DFT results

formula	space group	expt.	method	remark	result
InMnO₃	No. 185	ordered moment 3.25 μB (for Mn, at 1.5 K, by neutron diffraction, on a powder)	r2SCAN+U	the magnetic order is undecided	maximum atomic magnetic moment μ_max 3.27 μ_B; μ0M 0.27 T; FM stabilisation energy against the most favourable competing order -39 meV per magnetic atom
B₄FeLi₄Mn₃O₁₂	No. 1	-	r2SCAN+U	-	maximum atomic magnetic moment μ_max 4.13 μ_B; μ0M 0.00 T; FM stabilisation energy against the most favourable competing order -7 meV per magnetic atom
As₂Gd₃Te	No. 12	-	r2SCAN meta-GGA	-	maximum atomic magnetic moment μ_max 7.07 μ_B; μ0M 0.00 T; absolute spin polarisation at the Fermi level 0.00 %; FM stabilisation energy against the most favourable competing order -12 meV per magnetic atom
As₆CrFe₂	No. 10	-	r2SCAN meta-GGA	-	maximum atomic magnetic moment μ_max 2.48 μ_B; μ0M 0.00 T; absolute spin polarisation at the Fermi level 0.00 %; FM stabilisation energy against the most favourable competing order -61 meV per magnetic atom
Co4Be3B	P4/mmm	-	r2SCAN meta-GGA	the magnetic order is undecided	maximum atomic magnetic moment μ_max 0.46 μ_B; μ0M 0.00 T; absolute spin polarisation at the Fermi level 0.00 %; FM stabilisation energy against the most favourable competing order -2 meV per magnetic atom
LaFe2Ge2	I4/mmm	-	r2SCAN meta-GGA	-	maximum atomic magnetic moment μ_max 2.86 μ_B; μ0M 0.69 T; absolute spin polarisation at the Fermi level 41 %; FM stabilisation energy against the most favourable competing order 12 meV per magnetic atom
Co₂Ge	No. 62	-	GGA-PBEsol	-	maximum atomic magnetic moment μ_max 0.51 μ_B; μ0M 0.27 T; absolute spin polarisation at the Fermi level 21 %; FM stabilisation energy against the most favourable competing order 5 meV per magnetic atom
CaNiSi2O6	C2/c	-	r2SCAN meta-GGA	-	maximum atomic magnetic moment μ_max 1.69 μ_B; μ0M 0.00 T; FM stabilisation energy against the most favourable competing order -3 meV per magnetic atom
BaCuO₂	No. 63	-	r2SCAN+U	-	maximum atomic magnetic moment μ_max 0.55 μ_B; μ0M 0.00 T; FM stabilisation energy against the most favourable competing order -164 meV per magnetic atom
TlCuMnS2	I-4m2	-	r2SCAN meta-GGA	-	maximum atomic magnetic moment μ_max 3.92 μ_B; μ0M 0.00 T; FM stabilisation energy against the most favourable competing order -177 meV per magnetic atom
CoSb₂Sc₆	No. 189	-	r2SCAN+rVV10	-	maximum atomic magnetic moment μ_max 1.06 μ_B; μ0M 0.20 T; absolute spin polarisation at the Fermi level 39 %; FM stabilisation energy against the most favourable competing order 64 meV per magnetic atom
Al₂GeMn₃	No. 12	-	r2SCAN meta-GGA	-	maximum atomic magnetic moment μ_max 3.23 μ_B; μ0M 0.00 T; absolute spin polarisation at the Fermi level 0.00 %; FM stabilisation energy against the most favourable competing order -76 meV per magnetic atom
Ni₄Sn	No. 74	-	r2SCAN meta-GGA	-	maximum atomic magnetic moment μ_max 0.46 μ_B; μ0M 0.27 T; absolute spin polarisation at the Fermi level 39 %; FM stabilisation energy against the most favourable competing order 6 meV per magnetic atom
CoCrSi₂	No. 4	-	r2SCAN meta-GGA	-	maximum atomic magnetic moment μ_max 0.75 μ_B; μ0M 0.21 T; absolute spin polarisation at the Fermi level 38 %; FM stabilisation energy against the most favourable competing order 11 meV per magnetic atom
CaF₆Mn	No. 148	-	r2SCAN+U	the magnetic order is undecided	maximum atomic magnetic moment μ_max 2.49 μ_B; μ0M 0.32 T; FM stabilisation energy against the most favourable competing order 0.0 meV per magnetic atom
Tl2MnSnSe4	I-42m	-	r2SCAN meta-GGA	-	maximum atomic magnetic moment μ_max 4.33 μ_B; μ0M 0.00 T; FM stabilisation energy against the most favourable competing order -13 meV per magnetic atom